Calculated properties

ordered InP0.8Sb0.2 (Cm)
functional: PBEsol
remark: without LO-TO splitting
highest zone-center phonon frequency: 325 cm⁻¹

HfZrSnS6 (hafnium zirconium tin sulfide) (Cm), (001) plane strained biaxially by +2%, remaining dimensions unchanged
functional: evGW0@PBEsol
calculated smallest direct gap: 2.071 eV

ScAuGe (scandium gold germanide) (P63mc), under uniaxial strain of +1% in the [11-20] direction
functional: HSE06
calculated band gap: 0.00 eV

wolframite indium orthoniobate
functional: r²SCAN
remark: without LO-TO splitting
highest zone-center phonon frequency: 808 cm⁻¹
lab value: highest zone-centre phonon 817 cm⁻¹ (powder, Raman spectroscopy)

intermetallic RhSn2 (Fm-3m)
functional: r²SCAN
lowest optical phonon at the zone centre (negative if imaginary): 140.8 cm⁻¹

P4Te3 (R-3m), P = 1.5 GPa
functional: rVV10
remark: without LO-TO splitting
highest zone-center phonon frequency: 318 cm⁻¹

columbium (Fddd), under biaxial strain of +0.75% in the (010) plane
functional: r²SCAN
density of states within about 0.2 eV of the Fermi level: 1.081 states/eV per atom
mean Fermi velocity: 5.650 10⁵ m/s
energy relative to the unstrained cell: 1.041 meV/atom
mean in-plane stress, positive in tension: 1.337 GPa

NaInTe2 (sodium indium telluride) (I-42d)
functional: r²SCANh
volume: 38.1 Å³ per atom
lab value: NaInTe2 (I4/mcm): volume 31.53 Å³/atom (diffraction)

MgPb3SnS5 (magnesium lead tin sulfide) (R3m), under uniaxial strain of -3.6% in the [0001] direction
functional: r²SCAN
energy relative to the unstrained cell: 6.526 meV/atom
uniaxial stress, positive in tension: -2.284 GPa

Au4SnSiBi4 (Pm)
functional: PBEsol
volume: 25.1 Å³ per atom

CaSn5Te6 (calcium tin telluride) (C2/m)
functional: PBEsol
remark: without LO-TO splitting
highest zone-center phonon frequency: 167 cm⁻¹

Cd2Pb2SeS3 (C2)
functional: PET-MAD-S 1.6 (machine-learned potential)
bulk modulus: 53 GPa

PbGe12Si3 (P3m1)
functional: PBEsol
volume: 23.1 Å³ per atom

Au2HPS4 (P1)
functional: r²SCAN
remark: doubtful
mean electron effective mass: 0.88 electron masses

intermetallic Hf3Ti2In (Cmmm), P = 3 GPa
functional: PBEsol
remark: without LO-TO splitting
highest zone-center phonon frequency: 224 cm⁻¹

layered hexagonal MgMoN2
functional: PET-OMAD-S (machine-learned potential)
lowest optical phonon at the zone centre (negative if imaginary): 124.5 cm⁻¹